DFT results

Ni3Co3Mg2C2 (Pmmm) was studied in MACE-MPA-0 (machine-learned potential), where its K0 equals 153 GPa.

NbTa5C3N3 (Imm2) was studied in PET-OMat-S (machine-learned potential), where its K0 equals 286 GPa.

ordered Mg0.6Zn0.4Se (I4/mmm) was studied in MACE-MPA-0+D3(BJ) (machine-learned potential), where its K0 equals 74 GPa.

trigonal Se (P3121) was studied in PET-OMat-S (machine-learned potential), where its K0 equals 8 GPa. Experiment gives it a bulk modulus of 9 GPa.

ordered HgS0.5Se0.5 (Cm) was studied in Stillinger-Weber (force field), where its K0 equals 59 GPa.

Within SevenNet-0+D3(BJ) (machine-learned potential), ordered BeSn0.5Si0.5N2 (Ama2) is found to have a K0 of 192 GPa.

Bi6LiSe8 (R-3) was studied in PET-OMAD-S (machine-learned potential), where its K0 equals 37 GPa.

Within GGA-PBEsol, Ru (Fm-3m) is found to have a K0 of 336 GPa. When Ru (hexagonal, P63/mmc) is measured, the bulk modulus is 321 GPa.

Within r²SCAN, GaSc2N3 (P-6m2) is found to have a K0 of 174 GPa.

Within PET-MAD-S 1.6 (machine-learned potential), W3GeSi5 (Imm2) is found to have a K0 of 197 GPa.

Within MACE-MPA-0 (machine-learned potential), ZnNiTe2 (R3m) is found to have a K0 of 53 GPa.

Within revPBE, CaMg2 (P63/mmc) is found to have a K0 of 29 GPa. As measured, CaMg2 (P63/mmc) has a bulk modulus of 31.5 GPa (single crystal, Hill average of measured single-crystal elastic constants).